Q: What does r²SCAN+rVV10 give for Mg2SnGeAs4 (I-4)?
A: The net magnetic moment is 0.00 μB per atom.

Task: estimate the r²SCAN result for Ca$_2$Pd$_6$As$_5$ (I4/mmm, #139).
Answer: resistivity at 300 K of a square wire 8 nm wide in r2SCAN, with any correction for spin-orbit coupling 59.1 μΩ cm, Drude lifetime of the electrons at 300 K in r2SCAN, with any correction for spin-orbit coupling 5.4 fs, phonon-limited resistivity at 77 K by Ziman's formula in r2SCAN, with any correction for spin-orbit coupling 9.95 μΩ cm, plasma energy in r2SCAN, with any correction for spin-orbit coupling 4.42 eV, rise of the phonon-limited resistivity with temperature at 300 K in r2SCAN, with any correction for spin-orbit coupling 0.344 % per K and ratio of the highest to the lowest resistivity by direction in r2SCAN, with any correction for spin-orbit coupling 1.02

Task: estimate the r²SCAN+rVV10 result for TaNb4C4 (C2/m).
Answer: shear modulus 168 GPa and Young's modulus 416 GPa

Task: estimate the r²SCAN result for Sc2CO (R-3m).
Answer: bulk modulus 173 GPa

Task: estimate the r²SCAN result for hexagonal ε-NbN.
Answer: shear modulus 76 GPa
In the lab, NbN (hexagonal epsilon-NbN, P63/mmc) shows a shear modulus of 200.5 GPa (ceramic, 300 K, ultrasonic interferometry).

Task: estimate the r²SCAN result for MgGa$_2$SiN$_4$ (I$\bar{4}$2m, #121).
Answer: bulk modulus 194 GPa

Q: What does r²SCAN give for TaW$_4$ (I4/m, #87)?
A: The ratio of the second-greatest to the greatest of the three principal plasma energies is 0.99, the share of sunlight that a flat surface absorbs is 38 %, the transmittance of daylight through a film 200 nm thick is 0.00 %, the plasmonic quality −ε1/ε2 at 555 nm is 0.00, the reflectance at 555 nm is 54 % and the contrast of the reflectance between polarisations at 555 nm is 2 points.

Q: What does HSE give for RbSm$_2$CuSe$_4$ (Cmcm, #63)?
A: The formation energy is -1.74 eV per atom.

Task: estimate the r²SCAN+rVV10 result for CdSbSe2Cl (C2/m).
Answer: hole mass in the heaviest direction 3.80 mₑ, holes' distance to the next band at their edge 0.38 eV, holes' least distance to the next band, among the states near their edge 0.21 eV and distance from the holes' edge to the other spin's 0.00 eV

Task: estimate the r²SCAN+rVV10 result for the (10-12) surface of BaMg2P2 (P-3m1).
Answer: surface energy 0.85 J/m²

Q: What does harmonic phonons (r²SCAN+U, with PBEsol+U's Born charges) give for goldmanite (Ca$_3$V$_2$Si$_3$O$_{12}$)?
A: The mean phonon frequency by r2SCAN+U is 446 cm⁻¹, the zero-point energy by r2SCAN+U is 83.0 meV per atom, the root-mean-square displacement of O along one axis at 0 K by r2SCAN+U is 0.0525 Å, the mean force constant of O by r2SCAN+U is 277 N/m, the root-mean-square displacement of O along one axis at 298 K by r2SCAN+U is 0.071 Å and the mean frequency of O's phonons by r2SCAN+U is 491 cm⁻¹.

Q: What does r²SCAN+DMFT at 600 K give for InIrO$_4$ (P2$_1$/c, #14)?
A: The resistivity's change with a tenth of the assumed scattering rate is 60 %.